Calculated properties

When Hf (P63/mmc) is measured, the work function is 3.53 eV (thermionic). When the (11-22) surface of hcp Hf (P63/mmc) is calculated with r2SCAN, the workfunction is 3.67 eV.
When triclinic CaSb3 (P-1) is calculated with r2SCAN, the net magnetic moment μ is 0.00 μB/atom.
We ran Boltzmann transport at a constant relaxation time (r2SCAN's bands fitted to HSE06's, with spin-orbit coupling) on B20 ruthenium monosilicide and found that its maximum n-type power factor at 600 K (τ = 10 fs) is 86.9 μW/(cm K²), its doping-optimised n-type power factor along the most favourable axis at 600 K for a 10 fs scattering time is 86.9 μW/(cm K²), its p-type PF_max (600 K, τ = 10 fs) is 41.2 μW/(cm K²), its maximum p-type power factor along the best axis at 600 K (τ = 10 fs) is 41.2 μW/(cm K²), its S (undoped, T = 600 K) is 11 μV/K and its electron conductivity effective mass at n = 10²¹ cm⁻³ and 600 K is 1.80 m_0.
We ran r2SCAN+rVV10 on AgBiTe2 (R-3m) and found that its intraband plasma frequency for c-axis polarisation is 0.41 eV and its ħω_p (largest principal component) is 0.41 eV.
When perovskite strontium tin oxide (Pnma) is calculated with r2SCAN, without spin-orbit coupling, over all directions, the electron band mass is 0.37 m_0.
When tetragonal CuHg2AlS4 (I-42m) is calculated with r2SCAN, the G-modulus is 21 GPa and the E-modulus is 59 GPa.
When monoclinic KNdGeS4 (P21) is calculated with r2SCAN, the ion-clamped dielectric constant (r²SCAN) is 4.57.
We ran HSE06+D3 on tetragonal CuBe2GaTe4 (I-42m) and found that its net magnetic moment μ is 0.00 μB/atom.
When the monoclinic Tl3BSe2S (10-2) surface (P21/m) is calculated with r2SCAN+rVV10, the surface formation energy is 0.29 J m⁻².
When orthorhombic Sc2Cu5Al5 (Pmmm) is calculated with r2SCAN, the bulk modulus B is 116 GPa.
We ran HSE06 on Bi2Ti4O11 (C2/c) and found that its lattice thermal conductivity along the a axis at 300 K from the Boltzmann transport equation with HSE06 is 2.68 W/(m K), its b-axis lattice thermal conductivity at 300 K (HSE06, phonon BTE) is 3.24 W/(m K), its phonon thermal conductivity along c at 300 K from Boltzmann transport calculations with the HSE06 hybrid functional is 2.42 W/(m K), its thermal-conductivity-weighted median phonon mean free path at 300 K from HSE06 BTE calculations is 7.1 nm, its average isotopically pure lattice thermal conductivity at 300 K (BTE, HSE06) is 2.79 W/(m K) and its fractional four-phonon scattering rate Γ_4/Γ_tot of heat-carrying phonons at 300 K from the HSE06 Boltzmann transport equation (BTE) is 8.8 %.
We ran r2SCAN+rVV10 on hexagonal BaAgP (P63/mmc) and found that its aa component of the lattice thermal conductivity tensor at 300 K (BTE with r2SCAN force constants) is 4.25 W/(m K), its phonon thermal conductivity along b at 300 K from r²SCAN Boltzmann transport calculations is 4.25 W/(m K), its κ_L,c(300 K) from DFT (r2SCAN) + phonon BTE is 4.35 W/(m K), its Λ at κ_cum/κ_L = 0.5 (r2SCAN phonon BTE, 300 K) is 22.3 nm, its isotropic average of the lattice thermal conductivity tensor at 300 K without isotopic disorder (phonon Boltzmann equation, r2SCAN meta-GGA) is 4.33 W/(m K) and its four-phonon contribution to the total scattering rate of heat-carrying phonons at 300 K (BTE, r2SCAN) is 12.8 %.
We ran r2SCAN+rVV10 on pseudobrookite-type Ga2TiO5 and found that its net magnetic moment μ is 0.00 μB/atom.
When orthorhombic Sr2CuGeSi2 (Pmm2) is calculated with r2SCAN+rVV10, the calculated bandgap is 0.00 eV.
We ran BSE on r2SCAN on monoclinic Y4Ga2O9 (P21/c) and found that its O K-edge linear dichroism is 2.64 Mb and its Bethe-Salpeter exciton binding energy E_b of the first O 1s absorption peak is 1.3 eV.
Experimentally, Bi2Te3 (R-3m) has a volume of 33.95 Å³/atom (diffraction). We ran HSE06+D3 on Bi2Te3 (Pnma) and found that its average volume per atom is 32.0 Å³/atom.